Computed values

Crystal & Space group & System & observed & Method & Result \\
\hline
CdSnZn2Te4 & I-4 & Sb substituting for Cd, 1 in 4 & - & DFT-r2SCAN & computed electronic gap between occupied and empty levels 0.000 eV \\
trigonal NbS7TeW3 & P3m1 & nitrogen atom occupying a sulfur lattice site (N_S) (site 4 of 7), 1 of 21 replaced & - & HSE06+D3(BJ) & ΔE_sub 2.3 eV \\
(1 1 0)-oriented monoclinic Cu2FeSc8 surface & C2/m & 8.9-Å-thick slab & - & MACE-MPA-0 (machine-learned potential) & surface energy per unit area 1.3 J/m2 \\
(0 1 0)-oriented orthorhombic NbNiTi surface & Ima2 & 6.1-Å-thick slab & - & DFT-r2SCAN & E_vac − E_F 3.5 eV \\
orthorhombic In8IrLa2 & Cmmm & - & - & DFT-r2SCAN & electronic DOS in a window of about ±0.4 eV centered on the Fermi energy 0.385 states/eV per atom \\
(11-20)-oriented rhombohedral BiTeY2 surface & R-3m & 6.6-Å-thick slab & - & SG4 & electronic DOS in a window of about ±0.2 eV centered on the Fermi energy 0.497 states/eV per atom \\
NbN & I41md & - & NbN (Fm-3m): band gap = 0 eV (a metal, no gap) & LAK & computed electronic band gap 0.6 eV \\
MgFeF4 & C2/c & (001) surface, 5.3 Å film & - & DFT-r2SCAN & net spin moment 0.7 μ_B/atom \\
(0 0 1)-oriented tetragonal Ir2Ta surface & I4_1/amd & 12.0-Å-thick slab & - & vdW-DF-cx & E_vac − E_F 4.8 eV \\
ZnAs2 & P43212 & (001) surface, 4.8 Å film & - & DFT-r2SCAN & surface energy per unit area 0.4 J/m2 \\
(0 0 1)-oriented orthorhombic GeRh5Sc6 surface & Immm & 6.8-Å-thick slab & - & DFT-r2SCAN & E_vac − E_F 3.9 eV \\
monoclinic I6Pb5S2 & C2/m & - & - & HSE12s & m_e* 0.44 m₀ \\